We ran r2SCAN on TaCo (space group Pmma) and found that its volume per atom is 13.9 Å³/atom. We ran r2SCAN on V2FePt9 (space group P4/mmm) and found that its volume per atom is 14.8 Å³/atom. When La3Cd4 (space group Immm) is calculated with PBEsol, the volume per atom is 26.8 Å³/atom. We ran PET-MAD-S 1.6+D3(BJ) (machine-learned potential) on HfGe3O8 (space group Cc) and found that its volume per atom is 9.8 Å³/atom. We ran r2SCAN on LuVNO (space group P4/mmm) (+3% biaxial strain in the (001) plane) and found that its volume per atom is 12.3 Å³/atom. We ran PBEsol on rhombohedral Co4PtRh3 (space group R3m, no. 160) (at 5 GPa) and found that its volume per atom is 12.2 Å³/atom. We ran PBEsol on monoclinic In8Ge3 (space group C2/m, no. 12) (+3.6% biaxial strain in the (001) plane) and found that its volume per atom is 23.4 Å³/atom. When tetragonal Sb2GaP2As (space group I4mm, no. 107) is calculated with LDA, the volume per atom is 21.3 Å³/atom. When InGa2AlP4 (space group P-42m) is calculated with PET-MAD-S 1.6 (machine-learned potential), the volume per atom is 21.6 Å³/atom. When ScInS2 (space group P-3m1) is calculated with PBEsol, the volume per atom is 21.9 Å³/atom. We ran SevenNet-l3i5 (machine-learned potential) on tetragonal AgIn3P2Te2 (space group P-4m2, no. 115) and found that its volume per atom is 30.5 Å³/atom. When BiNbO4 (space group C2/c) (-1.5% biaxial strain in the (010) plane) is calculated with r2SCAN, the volume per atom is 13.0 Å³/atom. When unstrained BiNbO4 (P-1) is measured, the volume is 13.55 Å³/atom (diffraction). We ran r2SCAN+D3(BJ) on CF4 phase II (remark: doubtful: two programs disagree under rVV10) and found that its volume per atom is 12.6 Å³/atom. As measured, it has a volume of 13.32 Å³/atom (diffraction). We ran rev-vdW-DF2 on monoclinic Bi8TeSe3O2 (space group Pm, no. 6) and found that its volume per atom is 28.9 Å³/atom. When tetragonal FeCo2Ni9 (space group P4/mmm, no. 123) (at 8 GPa) is calculated with r2SCAN, the volume per atom is 10.3 Å³/atom. When triclinic Cu2HgPbS3Se (space group P1, no. 1) (P1 order with 50% unlike pairs) is calculated with PBEsol, the volume per atom is 22.4 Å³/atom. We ran rev-vdW-DF2 on rhombohedral GeSi6C3 (space group R3m, no. 160) (remark: doubtful: the cells may differ in a second way, such as a distortion that only some of them made, so their differences needn't come from the stated change) and found that its volume per atom is 14.2 Å³/atom. When ZrAuSn (space group Pnma) is calculated with PBEsol, the volume per atom is 20.2 Å³/atom. When tetragonal Zn3Se2Te (space group I-4m2, no. 119) (+3% uniaxial strain along [100]) is calculated with HSE06, the volume per atom is 25.3 Å³/atom. We ran PBEsol on AgInSe2 (space group P42/m) (-1% uniaxial strain along [100]) and found that its volume per atom is 31.7 Å³/atom. In the lab, unstrained AgInSe2 (I-42d) shows a volume of 27.00 Å³/atom (diffraction). We ran PBEsol on monoclinic Au2HgSiSSe3 (space group Cm, no. 8) and found that its volume per atom is 23.6 Å³/atom. When tetragonal GdCu2P2 (space group I4/mmm, no. 139) is calculated with SevenNet-l3i5 (machine-learned potential), the volume per atom is 16.2 Å³/atom. We ran r2SCAN on NaSr2Fe2N3 (space group C2/c) (-1.5% uniaxial strain along [100]) and found that its volume per atom is 16.3 Å³/atom. We ran PBEsol on trigonal PbMn2Cl6 (space group P-31m, no. 162) and found that its volume per atom is 24.7 Å³/atom. We ran PBEsol on monoclinic Cu2HgSiSeTe3 (space group Cm, no. 8) and found that its volume per atom is 26.0 Å³/atom. When tetragonal ScAu2O4 (space group I41/a, no. 88) is calculated with MACE-MPA-0 (machine-learned potential), the volume per atom is 12.2 Å³/atom. When orthorhombic PF3 (space group Ama2, no. 40) (+0.75% biaxial strain in the (100) plane) is calculated with r2SCAN+D3(BJ), the volume per atom is 16.5 Å³/atom. When rhombohedral Pt3CuSi6 (space group R-3m, no. 166) is calculated with PET-OMat-S (machine-learned potential), the volume per atom is 16.0 Å³/atom. When Nb5V2 (space group I4/mmm) is calculated with PBEsol, the volume per atom is 16.2 Å³/atom. When Ca2Ag2Bi2Se3S3 (space group Pm) is calculated with r2SCAN, the volume per atom is 26.0 Å³/atom. When rock-salt YN (+1.6% biaxial strain in the (110) plane) is calculated with MACE-MPA-0+D3(BJ) (machine-learned potential), the volume per atom is 14.9 Å³/atom. When unstrained YN (Fm-3m) is measured, the volume is 14.65 Å³/atom (diffraction). When orthorhombic CF3I (space group Cmce, no. 64) (at 1.5 GPa) is calculated with r2SCAN+rVV10, the volume per atom is 17.5 Å³/atom.